Calculated properties

Formula	Space group	Case	Theory	Mean atomic volume [Å³/atom]	lab value
ordered LiCl0.8Br0.2	I4/mmm	pressure: 8 GPa	PW91	14.9	-
BiCuS2	Pnma	+1.2% (001) biaxial strain	GGA-PBE	22.7	unstrained BiCuS2 (Pnma): volume = 21.81 Å³/atom (diffraction)
B2 ScRu	Pm-3m	at 8 GPa	MACE-MPA-0 (machine-learned potential)	15.8	ScRu (Pm-3m) at ambient pressure: volume = 16.43 Å³/atom (diffraction)
gamma-CuTi-type AgTi	-	uniaxially strained by +2.25% along [001]	PET-MAD-S 1.6 (machine-learned potential)	17.3	unstrained AgTi (P4/mmm): volume = 17.17 Å³/atom (diffraction)
Al3PAs2	P63mc	-	GFN1-xTB (tight binding)	21.5	-
ordered Zr0.25Ti0.75Si2	C222	uniaxially strained by +2% along [100]	PET-OMat-S (machine-learned potential)	15.1	-
MnP-type PdGe	Pnma	-	GGA-PBE	16.6	volume = 15.75 Å³/atom (diffraction)
ScLaPbO4	I4mm	uniaxially strained by -1.5% along [001]	GGA-PBEsol	14.5	-
CuNiCo	C2	-4.5% (010) biaxial strain	GGA-PBEsol	10.2	-
Hg6S3SeTe2	P3m1	-	PW91	29.7	-
Se	P3121	-	LDA	22.9	volume = 26.10 Å³/atom (diffraction)
ZnHg5S5Se	P2	-	LDA	24.1	-